{"formula": "Al3As2Sb", "sg": "I-4m2", "xc": "PBE+D4", "incompressibility [GPa]": 65}
{"formula": "ordered W0.5Mo0.5Al5", "sg": "P312", "case": "at 4 GPa", "xc": "PBE", "relative change in volume ΔV/V0 [%]": -3.002}
{"formula": "CdF2", "sg": "P42/mnm", "lab value": "CdF2 (fluorite, Fm-3m): shear modulus = 33.01 GPa (295 K, Hill average of single-crystal constants, ultrasonic pulse)", "xc": "PBEsol", "isotropic shear modulus μ (Hill approximation) [GPa]": 18.63, "aggregate Young's modulus Y (VRH) [GPa]": 52.18, "elastic stiffness constant C11 [GPa]": 87.73, "elastic stiffness constant C12 [GPa]": 80.93, "elastic stiffness constant C13 [GPa]": 79.16, "elastic stiffness constant C33 [GPa]": 157.3}
{"formula": "barium titanium sulfide", "sg": "Amm2", "lab value": "BaTiS3 (P63/mmc): volume = 22.92 Å³/atom (diffraction)", "xc": "PBE", "volume [A^3/atom]": 23.0}
{"formula": "BaSrNiBiO6", "sg": "F-43m", "xc": "PBEsol", "remark": "doubtful", "N(E) within ~0.2 eV of EF [states/eV per atom]": 0.298}
{"formula": "Cd2Zn2Se3Te", "sg": "Pmm2", "xc": "PET-MAD-S 1.6 (machine-learned potential)", "remark": "without LO-TO splitting", "top zone-centre optical mode [cm^-1]": 206}
{"formula": "lanthanum yttrium tantalum oxide LaYTa2O8", "sg": "C2", "xc": "HSE06@PBE", "calculated bandgap [eV]": 5.86}
{"formula": "intermetallic CuPb2Sn2", "sg": "Ccc2", "xc": "PET-OMAD-S (machine-learned potential)", "formation enthalpy [eV atom⁻¹]": 0.05}
{"formula": "intermetallic Pt4IrAl3", "sg": "P3m1", "xc": "PBEsol", "calculated bandgap [eV]": 0.00}
{"formula": "Ca3GeAs", "sg": "Pm-3m", "xc": "SevenNet-0 (machine-learned potential)", "formation enthalpy [eV atom⁻¹]": -0.58}
{"formula": "SrLaCuO4", "sg": "Cmmm", "case": "-0.8% biaxial strain in the (001) plane", "xc": "PBEsol", "volume [A^3/atom]": 12.8}
{"formula": "hexagonal niobium diboride", "xc": "PBEsol", "N(E) within ~0.2 eV of EF [states/eV per atom]": 0.332, "Fermi-surface average of vF [10⁵ m/s]": 8.303}